compound & symmetry & case & measured & method & remark & result \\
\hline
Hf$_4$TiN$_5$(110) slab & I4/m & 10.0 Å film & - & MS-B86bl & - & calculated energy gap 0.00 eV \\
HfTi$_3$Mo$_4$C$_8$ & P2/m & neutral antisite Hf on the Ti sublattice (Hf$_{\mathrm{Ti}}$) (site 2 of 2), 32-atom cell & - & HSE06 & - & average DOS within approximately ±0.4 eV of the Fermi level 0.247 states/eV per atom \\
ZrCr$_2$Al$_4$ & I4/mmm & neutral Zr vacancy (V$_{\mathrm{Zr}}$), 28-atom cell & - & MS2 & doubtful: the cells may differ in a second way, such as a distortion that only some of them made, so their differences needn't come from the stated change & average DOS within approximately ±0.4 eV of the Fermi level 0.651 states/eV per atom \\
MgMoRh$_2$ & P4/mmm & neutral Rh vacancy (V$_{\mathrm{Rh}}$), 32-atom cell, from the pure elements & - & PET-OMat-S (machine-learned potential) & - & formation enthalpy 2.46 eV \\
Al2O3 & Pbcn & Sb substituting for Al, 1 in 16 & - & LDA & doubtful: it includes the strain energy of another functional's geometry & energy of substitution 7.19 eV \\
NaAgZn$_2$In$_2$S$_6$ & Pm & - & - & PET-MAD-S 1.6 (machine-learned potential) & - & cell volume per atom 23.4 A^3/atom \\
Hf$_2$Se$_3$Te & C2/m & Sb dopant on a Te site (Sb$_{\mathrm{Te}}$), 1 in 4 & - & MVS & - & average DOS within approximately ±0.4 eV of the Fermi level 0.128 states/eV per atom \\
LaNbO$_4$ & Cmc2$_1$ & - & LaNbO4 (monoclinic fergusonite, C2/c): band gap = 4.35 eV (powder, UV-vis diffuse reflectance) & HSE06 & - & calculated energy gap 4.52 eV \\
TiPt$_4$Pd$_3$Si$_8$ & Pm & neutral Si vacancy (V$_{\mathrm{Si}}$) (site 7 of 8), 32-atom cell & - & LDA & - & average DOS within approximately ±0.4 eV of the Fermi level 0.412 states/eV per atom \\
ZnV$_2$O$_4$ & I4$_1$/amd & - & - & r²SCAN & not the ground state; doubtful: the cell's symmetry or starting geometry may have kept it from a lower structure & average DOS within approximately ±0.4 eV of the Fermi level 0.510 states/eV per atom \\
Ca2Ru2O7 & I41/amd & Gd substituting for Ca, 1 in 8 & - & HSE06 & doubtful: the run may have ended in a false, metastable or unconverged electronic or spin state & total spin magnetic moment of the cell 4 μB \\
CaMnF$_6$ & P312 & neutral Mn self-interstitial (Mn$_{\mathrm{i}}$), 24-atom cell & - & HSE06 & - & calculated HOMO-LUMO energy gap ΔE$_{HL}$ 0.000 eV; total spin magnetic moment of the cell 16 μB; largest atomic spin magnetic moment 4.332 μB \\
Mg2STe & I-42d & (110) surface, 6.4 Å film & - & HISS & - & calculated lowest direct bandgap 3.665 eV \\
Pt$_2$AgZn$_2$(100) slab & P4/mbm & 11.0 Å film & - & r²SCAN & - & calculated energy gap 0.00 eV \\
Ca$_2$AuGa & Fm$\bar{3}$m & Al dopant on a Ga site (Al$_{\mathrm{Ga}}$), 1 in 8 & - & PBEsol & - & average DOS within approximately ±0.4 eV of the Fermi level 0.574 states/eV per atom \\
L12 VRh$_3$ & - & Au dopant on a Rh site (Au$_{\mathrm{Rh}}$), 1 in 24 & - & HSE06 & - & average DOS within approximately ±0.4 eV of the Fermi level 0.455 states/eV per atom \\
Mn$_3$Fe$_2$Ge$_3$ & P6$_3$/mcm & Al dopant on a Ge site (Al$_{\mathrm{Ge}}$), 1 in 12 & - & PBEsol & - & average DOS within approximately ±0.4 eV of the Fermi level 0.762 states/eV per atom; spin polarisation of the electronic states near the Fermi level -41.62 %; total spin magnetic moment of the cell 47.33 μB; largest atomic spin magnetic moment 2.954 μB \\
Al$_4$Se$_3$S$_2$ & C2/m & - & - & PBEsol+D3(BJ) & - & average DOS within approximately ±0.4 eV of the Fermi level 0.219 states/eV per atom \\
Mg3Ni2PdGa3 & P-6 & - & - & WC & doubtful: it includes the strain energy of another functional's geometry & energy of mixing ΔE$_{mix}$ (reference states: MgPdGa and MgNiGa, both in space group P$\bar{6}$2m) -9.713 meV atom⁻¹ \\
Sr$_4$Te$_3$ & C2/m & - & - & r²SCAN & - & cell length a 8.094 Å; b-axis lattice constant 4.678 Å; c-axis length 15.56 Å; volumetric mass density 4.198 g/cm^3; average nearest-neighbour interatomic distance 3.335 Å; mean bond length at the Te site for 6-fold coordination 3.338 Å \\
Zr$_2$SbP & P6$_3$/mmc & Sc dopant on a Zr site (Sc$_{\mathrm{Zr}}$), 1 in 16 & - & r²SCAN-L & doubtful: it includes the strain energy of another functional's geometry & energy of substitution -0.13 eV \\
Ta$_6$MoW$_4$Co & Imm2 & - & - & r²SCAN & - & calculated energy gap 0.00 eV \\
AgCu$_4$(110) slab & I4/mmm & 7.5 Å film & - & r²SCAN & - & average nearest-neighbour interatomic distance 2.482 Å; film thickness (nucleus to nucleus) 6.120 Å; shortest interatomic distance 2.416 Å \\
MnFe$_2$PtNi$_4$ & Amm2 & - & - & HSE06 & - & average DOS within approximately ±0.4 eV of the Fermi level 0.227 states/eV per atom; spin polarisation of the electronic states near the Fermi level 0.02 %; largest atomic spin magnetic moment 4.051 μB \\
Ir2CoAl3 & P4/mmm & neutral Co-on-Ir antisite, 24-atom cell, from the pure elements & - & PET-OMat-S (machine-learned potential) & - & formation enthalpy 0.80 eV \\
YAgS$_2$ & C2/m & - & - & HSE06 & - & calculated lowest direct bandgap 3.048 eV \\
ScTiO & P4/nmm & Sn dopant on a Ti site (Sn$_{\mathrm{Ti}}$), 1 in 8 & - & HSE12+SOC & - & average DOS within approximately ±0.4 eV of the Fermi level 0.318 states/eV per atom \\
BaCaZn & I4mm & (100) surface, 13.5 Å film & - & PBEsol & - & average DOS within approximately ±0.2 eV of the Fermi level 1.004 states/eV per atom \\
Zr$_2$TiN(010) slab & Immm & 6.1 Å film & - & PBEsol & - & average DOS within approximately ±0.2 eV of the Fermi level 0.776 states/eV per atom \\
Sr$_2$Zn$_4$AlGe$_3$ & P$\bar{4}$m2 & neutral antisite Al on the Zn sublattice (Al$_{\mathrm{Zn}}$) (site 1 of 3), 30-atom cell, from the pure elements & - & PET-OMAD-S (machine-learned potential) & - & formation enthalpy 0.05 eV \\
Mo$_3$Re$_2$S$_7$Te$_3$ & Cm & neutral antisite S on the Mo sublattice (S$_{\mathrm{Mo}}$) (next to 6 S), 30-atom cell, from the pure elements & - & rev-vdW-DF2 & doubtful: it includes the strain energy of another functional's geometry & formation enthalpy 5.43 eV \\
CaAl$_3$Ge & P1 & Sr dopant on a Ca site (Sr$_{\mathrm{Ca}}$), 1 in 5 & - & PBEsol & - & cell length a 4.279 Å; b-axis lattice constant 4.305 Å; c-axis length 6.319 Å; average bond length at the dopant site (16 nearest neighbors) 3.405 Å; change in average atomic volume 1.265 % \\